Simulation summary

| Compound | Space group | Theory | Remark | Result | experiment |
|---|---|---|---|---|---|
| C$_{12}$H$_{16}$N$_{6}$O$_{10}$ | P$\bar{1}$ | r2SCAN+rVV10 | - | effective mass of electrons at an angle of 9° to the crystallographic a axis 2.0 m₀; conduction-band effective mass 17° off the ac-plane normal 4.8 m₀ | - |
| Mg3 Ni1 Rh2 | Cmmm | r2SCAN | metallic, and in good metals electrons carry most of the heat | electronic contribution to the thermal conductivity at room temperature (Wiedemann–Franz law) 130 W/m-K; bulk/shear modulus ratio 1.87; P-wave velocity V$_{P}$ 5.53 km/s; transverse speed of sound 3.09 km/s; mean sound speed 3.44 km/s; characteristic Debye temperature Θ 421 K; minimum phonon thermal conductivity 1.1 W/m-K | - |
| Sb1 Sn1 Sr1 | P4/nmm | r2SCAN+rVV10 | - | imaginary part of the interband dielectric function at 3 eV 9.7; imaginary part of the interband dielectric function at 5 eV 6.3 | - |
| langbeinite-type K$_{2}$Ni$_{2}$(SO$_{4}$)$_{3}$ | - | r2SCAN+U | - | nearest-neighbour bond length d(S–O) 1.47 angstrom; nearest-neighbour bond length d(Ni–O) 2.03 angstrom; nearest-neighbour bond length d(K–O) 2.82 angstrom | - |
| Ac2 K2 O10 Zr3 | I4/mmm | r2SCAN + spin-orbit coupling | - | spin splitting ΔE$_{VB}$ 0.00 meV; valence-band spin-splitting coefficient α 0.00 eV Å; SOC-induced conduction-band spin splitting 0.00 meV; conduction band spin splitting parameter α$_{c}$ 0.00 eV Å | - |
| As2 Mg1 | I4$_{1}$22 | r2SCAN | - | C11 52.0 GPa; C12 38.8 GPa; C13 29.2 GPa; C33 89.3 GPa; C44 26.8 GPa; C66 33.8 GPa | - |
| TlAgI2 | I4/mcm | r2SCAN + spin-orbit coupling | - | spin splitting ΔE$_{VB}$ 0.00 meV; valence-band spin-splitting coefficient α 0.00 eV Å; SOC-induced conduction-band spin splitting 0.00 meV; conduction band spin splitting parameter α$_{c}$ 0.00 eV Å | - |
| CrV5O12 | C2 | r2SCAN+U shifted to the HSE06 gap | - | refractive index at 589 nm nearly normal to the ab plane 2.42; refractive index at 589 nm for light polarized at 6° to a 2.77; refractive index for 589 nm light polarised parallel to the b-axis 2.91 | - |
| Cl3 Co1 Tl1 | P6$_{3}$/mmc | HSE06 | - | maximum absolute local magnetic moment on Co (atomic-sphere integration) 2.67 μ_B | - |
| Cs1 Pu1 Se3 Sn1 | P2$_{1}$/m | r2SCAN+rVV10 | - | electron effective mass along b 2.1 m₀; electron effective mass m$_{e}$* at 4° to [101] 8.0 m₀ | - |
| Al1 Cr1 Pd6 | Cmmm | r2SCAN | - | density of states at the Fermi energy 0.70 per eV per atom | - |
| As2 Ba2 Cu1 Li1 | P$\bar{6}$m2 | r2SCAN+rVV10 | - | density-of-states mass of conduction electrons 1.7 m₀; effective density of states in the conduction band at room temperature 5.3e+19 per cm³; energy offset of the second conduction band from the first 0.00 eV; valence-band hole effective mass 0.33 m₀; hole DOS mass m$_{dh}$ 0.61 m₀; N$_{v}$ at room temperature 1.2e+19 per cm³ | - |
| In3 Pd1 Sn1 | C2/m | r2SCAN | - | average net Bader charge per Pd atom -0.89 e; average net Bader charge per In atom 0.26 e; average net Bader charge per Sn atom 0.12 e | - |
| Mg1 Pd1 Yb1 | Pnma | r2SCAN | - | volume per atom 22 Å³ per atom | volume 21.93 Å³/atom (diffraction) |
| half-Heusler ScPdBi | - | r2SCAN | - | shear modulus G 41.3 GPa; E 108 GPa; negative ratio of transverse to axial strain 0.31; density 8.84 g/cm^3; bulk modulus B 96.5 GPa; universal elastic anisotropy index 0.16 | - |
| C26H22N4O4 | P-1 | r2SCAN + spin-orbit coupling | - | spin splitting ΔE$_{VB}$ 0.00 meV; valence-band spin-splitting coefficient α 0.00 eV Å; SOC-induced conduction-band spin splitting 0.00 meV; conduction band spin splitting parameter α$_{c}$ 0.00 eV Å | - |
| Ge2 Nb1 Sc2 | P4/mbm | r2SCAN | - | shortest Ge–Ge distance 2.60 angstrom; nearest-neighbour bond length d(Sc–Ge) 2.73 angstrom; nearest-neighbour bond length d(Nb–Ge) 2.74 angstrom | - |
| Fr2CaBr4 | I4/mmm | r2SCAN+rVV10 | - | E$_{hull}$ 9 meV atom⁻¹; density 4.63 g/cm^3; DFT+SOC formation energy -2.156 eV/atom | - |
| Ga2 Pd2 Y1 | I4/mmm | r2SCAN | - | electric field gradient V$_{zz}$ at Ga -2.69 ×10²¹ V/m²; asymmetry parameter of the electric field gradient at Ga 0.00; unsigned quadrupole coupling constant (QCC) of Ga 11.1 MHz; highest nuclear quadrupole resonance frequency of gallium 5.57 MHz | - |
| Ba1 Br1 O2 Tl1 | Cmcm | r2SCAN shifted to the HSE06 gap | - | direct optical absorption onset E$_{onset}$ at 1 μm⁻¹ 4.04 eV; theoretical absorption onset relative to the band gap 0.36 eV; direct optical absorption onset E$_{onset}$ at 10 μm⁻¹ 4.78 eV; direct absorption coefficient at 589 nm 0.00 per μm; theoretical maximum power conversion efficiency of a 0.5 μm thick solar cell from direct absorption 0.0 % | - |
| Ag1 O8 P2 Pt1 | P$\bar{1}$ | r2SCAN | - | Ag 4d orbital occupancy per atom 9.6; Ag 4d-band center vs. E$_{F}$ (occupied states) -2.34 eV; Pt 5d orbital occupancy per atom 7.5; Pt 5d-band center vs. E$_{F}$ (occupied states) -4.05 eV; P 3p orbital occupancy per atom 1.0; P 3p-band center vs. E$_{F}$ (occupied states) -5.71 eV | - |
| Au1 Ba1 Si1 | P2$_{1}$3 | r2SCAN | - | plasma frequency 1.62 eV; root mean square (RMS) electron velocity on the Fermi surface 2.86 ×10⁵ m/s; bulk resistivity × electron mean free path 56.8 ×10⁻¹⁶ Ω m² | - |
| ScRh4Zn8 | I4/mmm | r2SCAN | - | C11 240 GPa; C12 54.9 GPa; C13 84.5 GPa; C33 245 GPa; C44 67.7 GPa; C66 22.5 GPa | - |
| Ag1 Cu3 La2 Sn4 | P$\bar{4}$m2 | r2SCAN | - | real part of the dielectric function at 633 nm -1.1; dielectric loss factor ε″ at 633 nm wavelength 20 | - |